Calculated properties

| crystal | space group | case | theory | remark | theoretical energy gap [eV] | measured |
|---|---|---|---|---|---|---|
| Rb<sub>2</sub>TlInBr<sub>4</sub> | P2/m | - | RS-DDH | - | 4.48 | - |
| ZrRh2Ga | I4/mmm | - | WC | - | 0.00 | - |
| Sc<sub>3</sub>GaO<sub>6</sub> | R-3 | - | DFT (PBEsol) | - | 4.39 | - |
| InAlAsBi | P222<sub>1</sub> | lattice parameters set to InAlAsSb values | LC-ωPBE+SOC | - | 3.97 | - |
| ZrTa<sub>3</sub>C<sub>4</sub> | Cmmm | - | HSE03 | - | 0.00 | - |
| BSi<sub>2</sub>As | I-42d | (100) in-plane biaxial strain of +1% | HSE06 hybrid DFT | - | 0.60 | - |
| Heusler Co<sub>2</sub>FeSn | Fm-3m | - | HSE12s | - | 0.00 | - |
| gamma-MoC | P-6m2 | +2% biaxial strain in the (0001) plane, other dimensions held | AM05 | - | 0.00 | unstrained MoC (phase not stated): band gap 0 eV (a metal, no gap) |
| Al5NP3As | R3m | - | DFT-LDA | doubtful: the gap is so narrow that the bands may be crossed or inverted | 0.03 | - |
| Ge3C | P3m1 | -0.8% biaxial strain in the (10-10) plane | DFT (PBEsol) | - | 0.00 | - |
| ordered Zn<sub>0.4</sub>Cd<sub>0.6</sub>S<sub>0.2</sub>Se<sub>0.8</sub> | Imm2 | - | M06 | doubtful: the k-mesh, or the interpolation on it, may be too coarse | 2.25 | - |
| Mg5SSe4 | Immm | - | PBEsol+D3(BJ) | - | 1.87 | - |
| Cd<sub>2</sub>MnI<sub>5</sub>Cl | Cm | -3% [100] uniaxial strain | HSE06 hybrid DFT | - | 2.96 | - |
| CaB<sub>2</sub>SiO<sub>6</sub> | R-3 | - | HSE06 hybrid DFT | - | 7.85 | - |
| Ca<sub>3</sub>Ti<sub>2</sub>O<sub>7</sub> | I4/mmm | - | HSE06 hybrid DFT | - | 3.41 | Ca3Ti2O7 (Cmc21): band gap 3.94 eV (single crystal, 300 K, optical absorption) |
| Sr<sub>2</sub>IrRuFe<sub>2</sub>Si<sub>4</sub> | C222 | - | HSE06 hybrid DFT | - | 0.00 | - |